DFT results

formula	space group	system	method	remark	result	experiment
Li6HgO4	P4_2/nmc	-	MACE-MPA-0 (machine-learned potential)	without LO-TO splitting	highest zone-center phonon 581 cm-1	-
NaIO2Cl2	Cmcm	-	DFT-LDA	doubtful	hole mass (harmonic mean over directions) 2.522 m_e	-
TaSSe	P3m1	-	optB88-vdW	-	density of states within about 0.2 eV of the Fermi level 0.564 states/eV per atom; mean Fermi velocity 4.695 10⁵ m/s	-
ordered TiSi0.75Ge0.25	P2/m	(001)-plane biaxial strain: -1.2%	PW91	-	density of states within about 0.2 eV of the Fermi level 0.534 states/eV per atom	-
ordered As2S1.5Se1.5	-	atomically thin sheet, under an in-plane biaxial strain of +1%	DFT (PBE)	-	energy relative to the unstrained cell 0.661 meV/atom; mean in-plane stress, positive in tension 0.474 N/m	-
Fe3CoPdNi	Amm2	+1.5% [001] uniaxial strain	DFT (PBEsol)	-	lattice constant a 3.547 Å; lattice constant b 3.615 Å; lattice constant c 10.91 Å; density 9.296 g/cm³; mean distance to the nearest neighbour 2.488 Å; shortest distance from Pd to its first shell of neighbours 2.532 Å	-
Lu2In3Sn3	Pmm2	-	LAK	-	density of states within about 0.2 eV of the Fermi level 0.480 states/eV per atom	-
ilmenite-type LiAsO3	-	-	r2SCAN meta-GGA	-	volume 9.6 Å³/atom	volume 9.48 Å³/atom (diffraction)
Ba2ZrPbO6	P4/mmm	-1% [001] uniaxial strain	SevenNet-0 (machine-learned potential)	-	energy relative to the unstrained cell 1.061 meV/atom; uniaxial stress, positive in tension -2.170 GPa	-
cubic CsPbBr3	Pm-3m	-	PET-MAD-S 1.6 (machine-learned potential)	-	energy relative to the I4/mcm structure 17.05 meV/atom	-
LuSi2NbO8	I-4m2	(001)-plane biaxial strain: +1.5%	DFT-LDA	-	calculated band gap 2.86 eV	-
MoTe2	-	atomically thin sheet, under an in-plane biaxial strain of -1%	DFT (PBE)	-	electron affinity 3.70 eV	-
Zr6AlSiC4	P-6m2	using the Ti6AlSiC4 cell parameters	DFT (PBE)	-	density of states within about 0.4 eV of the Fermi level 0.331 states/eV per atom	-
Ge3N4	I-43d	-	DFT (PBEsol)	-	static dielectric constant 12.3	Ge3N4 (amorphous): static permittivity 8 (film, vapor deposited, average over growth temperatures)
O3Br	-	atomically thin sheet	HSE06@PBE	-	calculated band gap 2.58 eV	-
Zr8C3N5	C2/m	C2/m configuration, 46% heteroatomic pairs	r²SCAN+rVV10	-	formation energy -1.72 eV/atom	-